Simulation summary

Zn3Al2S6 [R3] | HSE | atomic volume: 21.1 A^3/atom
Pt5Cu4 [P-3m1, No. 164] | r²SCAN | atomic volume: 13.8 A^3/atom
Ti3SnO8 [P2, No. 3] | r2SCAN+U | atomic volume: 10.7 A^3/atom
K2CoPt2S4 [Fmmm, No. 69] | HSE | atomic volume: 23.8 A^3/atom
silicon monophosphide (SiP) [R3m, No. 160] | r²SCAN | atomic volume: 21.5 A^3/atom; vs measured: SiP (Cmc21): volume = 20.64 Å³/atom (293 K, diffraction)
CoGaGe [Pnma] | r²SCAN | atomic volume: 14.4 A^3/atom
LiPtH3 [Cmcm, No. 63] | r²SCAN | atomic volume: 9.4 A^3/atom
hafnium germanate (HfGeO4) [I41/amd, No. 141] | r²SCAN | atomic volume: 11.6 A^3/atom; vs measured: HfGeO4 (I41/a): volume = 10.34 Å³/atom (diffraction)
Tb2Cr2C3 [C2/m, No. 12] | r²SCAN | atomic volume: 13.6 A^3/atom
Co3Pt2 [Fdd2, No. 43] | r²SCAN | atomic volume: 13.0 A^3/atom
NaInTe2 [Ibam, No. 72], without spin polarization | r2SCAN+rVV10 | atomic volume: 30.9 A^3/atom; vs measured: NaInTe2 (I4/mcm): volume = 31.53 Å³/atom (diffraction)
Al2(CN2)3 [R-3c] | r²SCAN | atomic volume: 10.6 A^3/atom
Ti3NbC4 [R-3m, No. 166] | r²SCAN | atomic volume: 10.4 A^3/atom
Nb2MoO6 [P2/c] | r2SCAN+U | atomic volume: 11.9 A^3/atom
AgZnGaTe3 [Cm, No. 8] | r2SCAN+rVV10 | atomic volume: 29.6 A^3/atom
CaMn2Ge2 [I4/mmm] | r²SCAN | atomic volume: 18.9 A^3/atom; vs measured: volume = 18.92 Å³/atom (diffraction)